DFT results

When Mg8Ru [I4/mmm] is calculated with r²SCAN, the volume is 20.2 Å³/atom.
When C24H12Br2O6 [P-1, no. 2] is calculated with r2SCAN+rVV10, the volume is 11.1 Å³/atom. Experimentally, C24H12Br2O6 (P-1) has a volume of 11.56 Å³/atom (200 K, diffraction).